Simulation summary

Task: estimate the PET-OMat-S (machine-learned potential) result for N8 Si3 Zr3 (space group P-6).
Answer: isotropic shear modulus μ (Hill approximation) 36.86 GPa, isotropic Young's modulus in the Voigt–Reuss–Hill (VRH) scheme 101.1 GPa, C11 173.2 GPa, C12 127.2 GPa, C13 73.49 GPa and C33 284.0 GPa

Task: estimate the DFT-PBEsol result for Ni1 Ru5 (space group P-3m1).
Answer: atomic volume 12.9 A^3/atom

Task: estimate the PBE+D3 result for Cs2 F6 Pb1 (space group Fm-3m) (with the lattice vectors of Cs2GeF6).
Answer: Poisson's ratio νH in the Hill approximation 0.357, polycrystalline longitudinal elastic wave velocity vl 2.635 km/s, transverse elastic wave velocity in the polycrystal 1.242 km/s and θD from the mean sound velocity 152.1 K

Q: What does DFT-PBEsol give for Fe2 In1 O4 (space group R-3m) (AFM, alternating (10-10) planes) (remark: doubtful)?
A: The energy relative to the ferromagnetically initialized state is -185.4 meV per Fe atom.

Q: What does DFT (LDA) give for Nb1 O9 Ru2 Sr3 (space group Cmmm)?
A: The computed bandgap energy is 0.00 eV.

Task: estimate the DFT-PBE result for double perovskite Sr2CoReO6 (remark: not the ground state).
Answer: atomic volume 12.5 A^3/atom
Experimentally, it has a volume of 12.30 Å³/atom (diffraction).

Task: estimate the DFT-PBE result for Cr1 Pr1 Se3 (space group Pnma).
Answer: a-axis length 8.077 Å, lattice parameter b 3.965 Å and c-axis length 13.91 Å

Task: estimate the rigid-ion Morse (force field) result for manganous oxide (MnO) (space group R-3m) (ε_biax = -0.5% in the (0001) plane).
Answer: atomic volume 10.9 A^3/atom
Measurements on unstrained MnO (Fm-3m) find a volume of 10.97 Å³/atom (diffraction).

Q: What does PET-MAD-S 1.6 (machine-learned potential) give for Br2 Cs2 F4 Zr1 (space group P4/mmm)?
A: The heat of formation is -2.73 eV/atom.

Task: estimate the PBE+D3(BJ) result for Ga1 In3 Se2 Te2 (space group P3m1) (ε_biax = +1% in the (0001) plane).
Answer: energy relative to the unstrained structure 1.268 meV/atom and average in-plane stress (σxx + σyy)/2 (tensile > 0) 0.673 GPa

Task: estimate the hybrid DFT (HSE06) result for C1 O4 Sn1 (space group C2) (under 7.5 GPa).
Answer: computed bandgap energy 2.91 eV

Task: estimate the HSE06@PBE result for Hg1 S2 Zn1 (space group Cm) (uniaxial strain ∥ [010]: +1.5%).
Answer: computed smallest direct gap 1.492 eV